DFT results

HSE06@PBE predicts that a neutral aluminum-on-gallium antisite defect (site 1 of 3) in ordered Ga1.5Al0.5O3 (space group Cm) (30-atom supercell) has a computed widest gap in the density of states around EF of 4.583 eV and a computed E_LUMO − E_HOMO of 4.583 eV. In the lab, Ga1.5Al0.5O3 (alloy, monoclinic beta, C2/m) shows a band gap of 5.15 eV (film, XPS energy loss onset).

WC predicts that a LaB12(001) slab (space group Fm-3m) (11.4 Å thick film) has a density of electronic states g(E) within roughly 0.2 eV on either side of the Fermi level of 0.217 states/eV per atom.

rev-vdW-DF2 gives a nanosheet of MoSeTe (space group P-3m1) (1L nanosheet) (remark: doubtful) a CBM depth below vacuum of 3.64 eV.

PBEsol gives a Si2CGe(11-20) slab (space group P3m1) (3.4 Å thick film) a surface energy σ of 0.52 J/m².

PBE+D3(BJ) gives a nanosheet of ordered Sn0.5Ge0.5Bi2Te4 (space group Cm) (1L nanosheet) (remark: doubtful) a valence band maximum below the vacuum level of 5.07 eV.

r2SCAN predicts that the (001) surface of MnP-type IrSi (space group Pnma) (9.4 Å film) has a vacuum work function of 4.84 eV. In the lab, IrSi (Pnma) shows a work function of 5.08 eV (photoemission in UHV).

PET-OMAD-S (machine-learned potential) gives a CuInTe2(010) slab (space group C2/m) (4.1 Å thick film) a surface energy σ of 0.29 J/m².

LDA predicts that an ordered ZnSe0.5Te0.5(100) slab (space group Pmn2_1) (8.3 Å thick film) (remark: doubtful: it includes the strain energy of another functional's geometry) has a surface energy σ of 0.39 J/m².